{"compound": "SiBiTe3", "space_group": "P-31m", "system": "sheet, 1 layer", "method": "LDA", "calculated smallest valence-to-conduction band gap at the same k-point [eV]": 1.760, "expt.": "bulk SiBiTe3 (R-3): band gap 0.25 eV (infrared absorption edge)"}
{"compound": "trigonal MgRh3In2(10-10)", "space_group": "No. 164", "system": "3.9 Å film", "method": "r2SCAN", "calculated bandgap [eV]": 0.0}
{"compound": "Ge7C", "space_group": "Pmm2", "method": "LDA", "electronic density of states near the Fermi level (within about 0.4 eV) [states/eV per atom]": 0.070}
{"compound": "monoclinic Al2Ti2GeO9", "space_group": "No. 12", "system": "O(i)^{0}, 56-atom cell", "method": "HSE06", "maximum atomic displacement in the host lattice [Å]": 0.446}
{"compound": "monoclinic In3Ga3P2Sb4", "space_group": "No. 8", "system": "Sn(In) (site 1 of 3), 1 in 9", "method": "HSE06", "substitution energy [eV]": 0.5}
{"compound": "monoclinic Pd8As2P(1 0 0)", "space_group": "No. 12", "system": "13.5 Å film", "method": "optB88-vdW", "remark": "doubtful: it includes the strain energy of another functional's geometry", "surface energy [J/m^2]": 1.2}
{"compound": "AuAgSn2", "space_group": "P21/m", "method": "HSEsol", "electronic density of states near the Fermi level (within about 0.2 eV) [states/eV per atom]": 0.369}
{"compound": "L12 TaCo3", "system": "Sn(Co), 1 in 24", "method": "PBEsol", "electronic density of states near the Fermi level (within about 0.4 eV) [states/eV per atom]": 0.976}
{"compound": "cubic Ba2SnBiO6", "space_group": "No. 225", "system": "Sn(Bi)^{0}, 40-atom cell, from the pure elements", "method": "LAK", "remark": "doubtful: it includes the strain energy of another functional's geometry", "defect formation enthalpy ΔH_f [eV]": -2.8}
{"compound": "cubic MgZr3N", "space_group": "No. 221", "system": "v(N)^{0}, 35-atom cell", "method": "r2SCAN", "electronic density of states near the Fermi level (within about 0.4 eV) [states/eV per atom]": 0.611}
{"compound": "cubic Mg3Ga(1 1 1)", "space_group": "No. 221", "system": "12.4 Å film", "method": "PBEsol", "remark": "doubtful", "electronic density of states near the Fermi level (within about 0.2 eV) [states/eV per atom]": 0.419}
{"compound": "GaNbO4", "space_group": "Pnc2", "system": "(010) surface, 7.0 Å film", "method": "r2SCAN", "surface energy [J/m^2]": 1.8}
{"compound": "VCr4Al", "system": "(101) film, about 8 Å thick", "method": "PBEsol", "electronic density of states near the Fermi level (within about 0.2 eV) [states/eV per atom]": 0.974, "largest local magnetic moment (spin contribution) [μ_B]": 0.000}
{"compound": "orthorhombic V5Mn6Ge", "space_group": "No. 65", "method": "PBEsol", "compression modulus [GPa]": 254}
{"compound": "Zr3GaN", "space_group": "Cmcm", "system": "C substituting for N, 1 in 6", "method": "r2SCAN", "electronic density of states near the Fermi level (within about 0.4 eV) [states/eV per atom]": 0.557}
{"compound": "triclinic Ga8PGeAs5Sb", "space_group": "No. 1", "system": "middle pair", "method": "HSE06", "remark": "doubtful: it includes the strain energy of another functional's geometry", "pair interaction energy (negative = attractive) [eV]": -0.049}
{"compound": "orthorhombic Be8S7O", "space_group": "No. 44", "method": "HSE06", "calculated bandgap [eV]": 3.8}
{"compound": "zinc-blende BAs(1 1 0)", "system": "6.8 Å film", "method": "r2SCAN", "VBM depth below vacuum [eV]": 5.5}
{"compound": "orthorhombic TaWSe4", "space_group": "No. 51", "system": "W(Se)^{0} (next to 2 Ta and 1 W), 24-atom cell, from the pure elements", "method": "HSE06", "remark": "doubtful: it includes the strain energy of another functional's geometry", "defect formation enthalpy ΔH_f [eV]": 4.7}
{"compound": "tsumoite (BiTe)", "system": "Pt(Bi) (site 2 of 3), 1 in 18", "method": "LDA", "net spin magnetization integrated over the cell [μ_B]": 1.017, "largest local magnetic moment (spin contribution) [μ_B]": 0.203}
{"compound": "rhombohedral Cu2SnCl6", "space_group": "No. 146", "method": "LDA", "effective mass of electrons [mₑ]": 0.38}
{"compound": "Sc2PSe", "space_group": "R-3m", "method": "HSE06", "calculated bandgap [eV]": 0.0}
{"compound": "cubic ordered W0.25Mo0.75(1 1 0)", "space_group": "No. 225", "system": "4.4 Å film", "method": "EAM (force field)", "surface energy [J/m^2]": 2.3}
{"compound": "HfSn2S4Se2", "space_group": "C2/m", "system": "sheet, 1 layer", "method": "HSE06+D3(BJ)", "remark": "doubtful: the result may have an error that comes from the set-up or the analysis", "effective mass of electrons [mₑ]": 0.98}
{"compound": "triclinic La6Bi2AsTe3", "space_group": "No. 2", "system": "v(Te)^{0} (site 2 of 2), 36-atom cell, from the pure elements", "method": "r2SCAN", "defect formation enthalpy ΔH_f [eV]": 4.5}
{"compound": "monoclinic CaV3O8", "space_group": "No. 12", "method": "PET-OMat-S (machine-learned potential)", "lowest optical phonon frequency at Γ (imaginary shown as negative) [1/cm]": 76.69}
{"compound": "Ta2Pd9Zn", "space_group": "P4/mmm", "method": "HISS", "electronic density of states near the Fermi level (within about 0.4 eV) [states/eV per atom]": 0.283}
{"compound": "triclinic La6As3TeSe2", "space_group": "No. 2", "method": "r2SCAN", "lattice parameter along the a axis [Å]": 4.384, "lattice constant b [Å]": 8.832, "unit cell dimension c [Å]": 9.856}
{"compound": "orthorhombic YbPdPt4", "space_group": "No. 65", "method": "r2SCAN", "remark": "doubtful: two programs disagree under PBEsol", "electronic density of states near the Fermi level (within about 0.4 eV) [states/eV per atom]": 0.671, "mixing energy relative to YbPt5 and YbPd5 in the P6/mmm structure [meV/atom]": 9.783}
{"compound": "triclinic ordered In2.5Ga0.5N2As", "space_group": "No. 1", "system": "Sn(As) (next to 1 Ga and 3 In), 1 in 4", "method": "r²SCAN+rVV10", "substitution energy [eV]": 1.8}
{"compound": "CoSn2", "space_group": "I4/mcm", "system": "Au substituting for Co, 1 in 8", "method": "HISS", "electronic density of states near the Fermi level (within about 0.4 eV) [states/eV per atom]": 0.335}
{"compound": "orthorhombic IrIn2BiO8", "space_group": "No. 65", "method": "HSE06", "remark": "not the ground state", "lattice parameter along the a axis [Å]": 6.703, "lattice constant b [Å]": 6.909, "unit cell dimension c [Å]": 6.486, "density [g/cm3]": 8.389, "average nearest-neighbor distance [Å]": 1.996, "closest atom–atom distance [Å]": 1.904}